Calculated properties

Formula & Symmetry & System & Functional & Remark & Result & experiment \\
\hline
Mn$_5$Ge$_3$ & P6$_3$/mcm, no. 193 & lattice parameters set to Mn$_5$Si$_3$ values & WC & - & electronic DOS in a window of about ±0.4 eV centered on the Fermi energy 0.788 states/eV per atom; spin polarisation near the Fermi level -8.58 %; largest local magnetic moment (spin contribution) 2.845 μB & unstrained Mn5Ge3 (hexagonal Mn5Si3-type (D8_8), P63/mcm): ordered moment 2.35 μB (powder, for Mn, 50 K, vibrating sample magnetometry) \\
Cd$_4$SeTe$_3$ & P3m1, no. 156 & (0001) biaxial strain, ε = +2% & DFT (PBE) & - & a 4.699 Å; c lattice constant 14.85 Å; ρ$_{calc}$ 5.332 g/cm³; mean nearest-neighbour distance 2.819 Å; shortest Cd–neighbor distance in the first coordination shell 2.694 Å; distance from Cd to its farthest first-shell neighbor 2.877 Å & - \\
Sr$_3$ZrTiO$_7$ & I4mm, no. 107 & - & rigid-ion Morse (force field) & - & shear modulus (VRH average) 71.74 GPa; VRH Young's modulus 182.9 GPa; elastic tensor component C$_{11}$ 279.3 GPa; elastic tensor component C$_{12}$ 64.20 GPa; elastic tensor component C$_{13}$ 73.54 GPa; elastic tensor component C$_{33}$ 238.8 GPa & - \\
Os$_2$HgZn$_4$Ga & R$\bar{3}$m, no. 166 & - & DFT (PBE) & - & enthalpy of formation 0.4 eV/atom & - \\
stannite-type Cu$_2$ZnSiS$_4$ & - & - & PBEsol+U & - & electron effective mass 0.23 mₑ & - \\
Nb$_3$ZrO$_8$ & Cmmm, no. 65 & (010) biaxial strain, ε = +3.6% & r2SCAN meta-GGA & - & a 7.336 Å; b 9.764 Å; c lattice constant 3.668 Å; ρ$_{calc}$ 6.295 g/cm³; mean nearest-neighbour distance 2.190 Å; shortest Zr–neighbor distance in the first coordination shell 2.224 Å & - \\
SiCO$_4$ & Cmmm, no. 65 & pressure: 2 GPa & PBE+D3(BJ) & - & theoretical E$_{gap}$ 2.2 eV & - \\
WMoN$_2$ & Pmm2, no. 25 & (001) biaxial strain, ε = +1% & DFT (PBE) & - & lowest zone-centre optic mode frequency (negative when imaginary) 80.39 1/cm & - \\
FeB-type TiB & - & [001]–[010] shear strain: +4.5% & DFT (PBEsol) & - & electronic DOS in a window of about ±0.2 eV centered on the Fermi energy 0.508 states/eV per atom; elastic strain energy 13.47 meV/atom; shear stress τ 9.198 GPa & - \\
IrCo & R-3m & -2.4% biaxial strain in the (11-20) plane & SCAN & - & electronic DOS in a window of about ±0.4 eV centered on the Fermi energy 1.034 states/eV per atom; largest local magnetic moment (spin contribution) 1.791 μB & - \\
K$_2$AgSbBr$_6$ & Fm$\bar{3}$m, no. 225 & - & r2SCAN meta-GGA & - & ρ$_{calc}$ 3.793 g/cm³; mean nearest-neighbour distance 3.011 Å; a 11.13 Å; Br-site bond length averaged over the 2 nearest neighbours 2.782 Å & - \\
Mg$_2$Zn$_3$O$_5$ & Cm, no. 8 & +1.5% strain along [100], no Poisson relaxation & DFT-LDA & - & elastic strain energy 1.703 meV/atom; uniaxial stress σ (positive in tension) 3.533 GPa & - \\
MgGePBi & R3m, no. 160 & pressure: 4 GPa & DFT (PBE) & doubtful & electronic DOS in a window of about ±0.2 eV centered on the Fermi energy 0.326 states/eV per atom & - \\
CdMnTi$_2$O$_6$ & R$\bar{3}$, no. 148 & R$\bar{3}$ atomic arrangement with 100% mixed pairs & RPBE & - & largest local magnetic moment (spin contribution) 4.484 μB; ΔE vs. R3 order 3.506 meV/atom & - \\
WMo2 & Fmmm & +1% biaxial strain in the (100) plane & DFT (PBE) & - & V/N 16 Å3/atom & - \\
ScPb$_2$SbO$_6$ & Fm$\bar{3}$m, no. 225 & (001) biaxial strain, ε = +4.5% & HSE06 hybrid DFT & - & theoretical E$_{gap}$ 3.3 eV & - \\
WSSe & - & sheet, +3% in-plane biaxial strain & MACE-MPA-0 (machine-learned potential) & without LO-TO splitting & top zone-centre optical mode 382 1/cm & - \\
WMoTe$_4$ & P$\bar{6}$m2, no. 187 & - & rev-vdW-DF2 & - & enthalpy of formation -0.2 eV/atom & - \\
Pd$_3$Zn & R$\bar{3}$m, no. 166 & - & DFT (PBEsol) & - & V/N 14 Å3/atom & - \\
SnSSe & P6$_3$mc, no. 186 & (0001) biaxial strain, ε = -0.8% & r2SCAN+D3(BJ) & - & theoretical E$_{gap}$ 0.9 eV & SnSSe (alloy, P-3m1): band gap 1.59 eV (nanostructure, diffuse reflectance) \\
SnSi$_4$C$_2$Ge$_3$ & Cm, no. 8 & -2% uniaxial strain parallel to [001] & DFT (PBEsol) & - & distance from Si to its farthest first-shell neighbor 2.070 Å; average strain perpendicular to the loading direction 0.362 % & - \\
ZrS2 & P21/c & +1.2% biaxial strain in the (001) plane & MACE-MPA-0+D3(BJ) (machine-learned potential) & - & V/N 20 Å3/atom & - \\
L10 CoPt & P4/mmm, no. 123 & - & MS2 & - & net magnetic moment μ 1.1 Bohr magnetons per atom & net moment 1.2 μB/atom \\
SrPbO$_3$ & Pm$\bar{3}$m, no. 221 & - & r2SCAN meta-GGA & doubtful: it includes the strain energy of another functional's geometry & enthalpy of formation -1.8 eV/atom & SrPbO3 (Pnma): formation enthalpy -949.4 kJ/mol (powder, 298.15 K, isoperibol solution calorimetry in 6M HCl) \\
Al$_2$BP$_3$ & P3m1, no. 156 & - & DFT (PBEsol) & - & theoretical E$_{gap}$ 0.8 eV & - \\
In$_2$Al$_4$As$_4$BiP & P3m1, no. 156 & pressure: 1.5 GPa & r2SCAN meta-GGA & - & a 4.108 Å; c lattice constant 20.47 Å; ρ$_{calc}$ 4.867 g/cm³; mean nearest-neighbour distance 2.483 Å; shortest Al–neighbor distance in the first coordination shell 2.345 Å; distance from Al to its farthest first-shell neighbor 2.711 Å & - \\
GeSi$_2$O$_6$ & C2, no. 5 & +1% uniaxial strain parallel to [001] & rigid-ion Morse (force field) & - & V/N 14 Å3/atom & - \\
Pb$_3$MgSnS$_5$ & I4mm, no. 107 & pressure: 2 GPa & DFT (PBEsol) & - & V/N 23 Å3/atom & - \\
RhSn & P2$_1$3, no. 198 & -1% uniaxial strain parallel to [110] & DFT-LDA & - & elastic strain energy 0.957 meV/atom; uniaxial stress σ (positive in tension) -1.806 GPa & - \\
In$_7$P$_4$As$_3$ & Cm, no. 8 & - & PBEsol+D3(BJ) & - & hole conductivity effective mass (directional harmonic mean) 0.075 mₑ & - \\
hcp Al & P6$_3$/mmc, no. 194 & (0001) biaxial strain, ε = -2.4% & SevenNet-l3i5 (machine-learned potential) & without LO-TO splitting & top zone-centre optical mode 264 1/cm & - \\
PtPdSe4 & P21/c & +2% uniaxial strain along [010] & rev-vdW-DF2 & doubtful: the gap is so narrow that the bands may be crossed or inverted & theoretical E$_{gap}$ 0.1 eV & - \\